Calculated properties

Q: What does HSE give for tetragonal CdY$_{2}$ScC (space group No. 123)?
A: The calculated energy gap is 0.00 eV.

Task: estimate the GGA-PBEsol result for tetragonal CaLa$_{2}$Li$_{3}$ (space group No. 123).
Answer: calculated energy gap 0.00 eV

Q: What does DD-r2SCANH+SOC give for monoclinic In$_{2}$AlGa$_{3}$As$_{4}$P$_{2}$ (space group No. 8)?
A: The calculated energy gap is 0.95 eV.

Task: estimate the HSEsol result for tetragonal HfAg$_{5}$ (space group No. 123) (under biaxial strain of +2% in the (001) plane).
Answer: calculated energy gap 0.00 eV

Q: What does WC give for triclinic Au$_{2}$Cu (space group No. 2)?
A: The calculated energy gap is 0.00 eV.

Task: estimate the HSE result for BaCo2GeP (space group I4mm).
Answer: calculated energy gap 0.00 eV

Task: estimate the HSE result for monoclinic Ca$_{2}$MgN$_{2}$ (space group No. 12) (with the lattice vectors of Ca$_{2}$MnN$_{2}$).
Answer: calculated energy gap 0.72 eV

Task: estimate the DFT-LDA result for Zn2AlGa3O8 (space group R-3m).
Answer: calculated energy gap 2.96 eV

Q: What does SCAN+rVV10 give for tetragonal Cd$_{2}$SbI (space group No. 122)?
A: The calculated energy gap is 0.89 eV.

Task: estimate the HSE result for Ge4PbC3 (space group P3m1) (on the lattice of Ge4SnC3).
Answer: calculated energy gap 0.00 eV

Q: What does HSEsol give for ScZrN (space group P-6m2) (+1.5% biaxial strain in the (11-20) plane)?
A: The calculated energy gap is 0.00 eV.

Task: estimate the DFT-LDA result for orthorhombic BP (space group No. 42).
Answer: calculated energy gap 0.00 eV
Measurements on BP (F-43m) find a band gap of 2.1 eV.

Q: What does WC give for Mg2STe (space group P3m1) (at 4 GPa)?
A: The calculated energy gap is 1.59 eV.

Task: estimate the HSE result for rhombohedral Pb$_{5}$Se$_{4}$Te (space group No. 166) (+2% biaxial strain parallel to (0001), zero out-of-plane strain).
Answer: calculated energy gap 0.88 eV

Q: What does HSEsol+SOC give for hexagonal BaPdSn (space group No. 194) (with the lattice vectors of BaCuSn)?
A: The calculated energy gap is 0.00 eV.

Task: estimate the HISS result for La3Te2S (space group P-3m1) (at 2 GPa).
Answer: calculated energy gap 0.00 eV

Task: estimate the HSE result for AgZn2I5 (space group P1) (at 1.5 GPa).
Answer: calculated energy gap 3.18 eV

Q: What does SCAN+rVV10 give for tetragonal IrPt$_{3}$ (space group No. 123)?
A: The calculated energy gap is 0.00 eV.

Task: estimate the evGW@r2SCAN result for monoclinic InB$_{3}$N$_{4}$ (space group No. 8) (under biaxial strain of -1% in the (001) plane).
Answer: calculated energy gap 1.71 eV

Q: What does HISS give for cubic TiPtSi (space group No. 216)?
A: The calculated energy gap is 1.92 eV.

Task: estimate the GGA-PBEsol result for tetragonal WRuIr$_{2}$ (space group No. 119).
Answer: calculated energy gap 0.00 eV

Q: What does HSE give for orthorhombic CaAg$_{3}$Ga$_{2}$ (space group No. 65) (under biaxial strain of -2% in the (001) plane)?
A: The calculated energy gap is 0.00 eV.

Q: What does GGA-PBEsol give for orthorhombic CuAlSTe (space group No. 24)?
A: The calculated energy gap is 0.71 eV.

Q: What does HSE06+D3(BJ) give for orthorhombic SiSe$_{2}$ (at 0.5 GPa)?
A: The calculated energy gap is 2.55 eV.
As measured, SiSe2 (phase not stated) at ambient pressure has a band gap of 2.4 eV.